When AlB5N3P3 in Amm2 is calculated with r²SCAN+rVV10, the conduction-band effective mass is 0.26 mₑ.
When PdNi₃In₂ in #187 is calculated with PET-OMat-S (machine-learned potential), the G_VRH is 43.92 GPa, the E_Hill is 117.2 GPa, the elastic tensor component C11 is 192.8 GPa, the elastic tensor component C12 is 99.90 GPa, the elastic tensor component C13 is 68.83 GPa and the elastic tensor component C33 is 197.0 GPa.
When NaBiTi₂O₆ (NBT) in #146 is calculated with MACE-MPA-0 (machine-learned potential), the ΔHf is -2.58 eV per atom.
When a two-dimensional structure of ZnCl₂ (zinc dichloride) (biaxially strained in plane by -2%) is calculated with PBE+D3(BJ), the CBM depth below vacuum is 3.03 eV.
When a two-dimensional structure of In₂BiSbSe₃Te₃ is calculated with PBEsol, the average nearest-neighbor distance ⟨dNN⟩ is 2.771 Å, the z_max − z_min of the atomic positions is 7.240 Å, the cell length a is 4.148 Å, the b-axis length is 7.181 Å and the average distance from the In site to its first coordination shell is 2.891 Å.
When YAlN₂ in #166 is calculated with TPSS, the average volume per atom is 11.5 Å3/atom.
We ran r2SCAN on MgCdHgTe₃ in #156 and found that its G_VRH is 13.87 GPa, its E_Hill is 37.24 GPa, its elastic tensor component C11 is 62.72 GPa, its elastic tensor component C12 is 30.60 GPa and its elastic tensor component C13 is 26.05 GPa.
We ran RPBE on SnSi3C4 in Pmm2 (remark: doubtful: it includes the strain energy of another functional's geometry) and found that its ΔHf is 0.08 eV per atom.
When NiCu2Zn in P4/mmm (-3% uniaxial strain along [001]) is calculated with PBE (remark: without LO-TO splitting), the top zone-centre optical mode is 252 cm^-1.
We ran PBEsol on ZrTaSiGe in Pmm2 (+1% biaxial strain in the (010) plane) and found that its density of states N(E) averaged over approximately EF ± 0.2 eV is 0.443 states/eV per atom, its strain energy is 1.842 meV per atom and its avg. in-plane stress (+ = tension) is 1.815 GPa.
We ran PBEsol on α-germanium monotelluride in #160 and found that its theoretical energy band gap is 0.36 eV. In the lab, it shows a band gap of 0.6 eV (distorted rock salt).
When K₂OsCl₄Br₂ in #44 (at a pressure of 2 GPa) is calculated with PBEsol, the average volume per atom is 24.5 Å3/atom.
When ordered ZnS₀.₅Se₀.₅ in #8 is calculated with PET-OMat-S (machine-learned potential), the average volume per atom is 21.9 Å3/atom.
We ran PBEsol on Pb₂FeTaO₆ (lead iron tantalate) in #123 and found that its density ρ is 9.893 g/cm^3, its average nearest-neighbor distance ⟨dNN⟩ is 2.108 Å, its cell length a is 3.951 Å, its lattice parameter c is 8.036 Å and its Ta-site bond length averaged over the 6 nearest neighbours is 1.977 Å.
When vacancy-ordered double perovskite cesium hexaiodostannate(IV) is calculated with MACE-MPA-0 (machine-learned potential), the average volume per atom is 48.2 Å3/atom. Measurements on it find a volume of 43.67 Å³/atom (293 K, diffraction).
When Mg2Zn3O5 in Imm2 (-3% uniaxial strain along [100]) is calculated with PBEsol (remark: doubtful), the direction-averaged hole mass mh (harmonic mean) is 0.761 mₑ.